| crystal | space group | experiment | method | bulk modulus K [GPa] |
|---|---|---|---|---|
| BaFe12O19 | P63mc | - | r²SCAN | 164 |
| TeS7 | P21/c | - | r²SCAN+rVV10 | 9 |
| monoclinic Ba2ZnO3 | C2/c | - | r²SCAN | 83 |
| hexagonal CsCr2OsO6 | P6_3/mcm | - | r²SCAN+U | 55 |
| monoclinic ZrSe2S | P2_1/m | - | r²SCAN+rVV10 | 40 |
| triclinic CrRuF8 | P-1 | - | r²SCAN+U+rVV10 | 30 |
| triclinic Ca2TiReO6 | P-1 | - | r²SCAN | 169 |
| orthorhombic CuAl2PN4 | Pmn2_1 | - | r²SCAN | 213 |
| tetragonal CrV2O6 | P4_2/mnm | - | r²SCAN+U | 219 |
| monoclinic Cs3FeI3Br2F | Pc | - | r²SCAN+U | 10 |
| CuHgO2 | I41/a | - | r²SCAN | 85 |
| monoclinic Ag10W3O14 | P2 | - | r²SCAN | 80 |
| NiWO4 | P2/c | bulk modulus 137 GPa (monoclinic wolframite, powder, high-pressure synchrotron XRD) | r²SCAN+U | 175 |
| tetragonal TlGaSe2 | P4_12_12 | - | r²SCAN+rVV10 | 34 |
| orthorhombic Sr4HfSiO8 | Cmmm | - | r²SCAN | 142 |
| orthorhombic Li5CaF7 | Cmcm | - | r²SCAN | 71 |
| Hf2Mn4Ga3C3 | Cmcm | - | r²SCAN | 121 |
| LiSc3Ga2H4 | P4/mmm | - | r²SCAN | 80 |
| tetragonal ZrTiCr2Ge2 | I4mm | - | r²SCAN | 120 |
| HfPtGe | Pnma | - | r²SCAN | 190 |
| LiF | - | bulk modulus 66.5 GPa (ultrasonic) | r²SCAN+rVV10 | 80 |
| orthorhombic Nb2Fe | Cmmm | - | r²SCAN | 163 |
| Fe3Co3Si2 | R3m | - | r²SCAN | 241 |
| LiTi2VN4 | R-3m | - | r²SCAN | 188 |
| hexagonal HfNbMn3Ga | P6_3mc | - | r²SCAN | 97 |
| monoclinic Sc4FeBe | P2/m | - | r²SCAN | 66 |
| CaCuCoF7 | Imma | - | r²SCAN+U | 69 |
| tetragonal Cs4OI2 | I4/mmm | - | r²SCAN | 11 |
| tetragonal MnCo2Ga3 | P4/mmm | - | r²SCAN | 129 |
| Li2Ni5MnO8 | P42/mmc | - | r²SCAN+U | 178 |
| MgVSiO4 | Imma | - | r²SCAN | 198 |
| MAX-phase Ti2GaN | - | bulk modulus 189 GPa (hexagonal, fit to compression data up to about 50 GPa) | r²SCAN | 172 |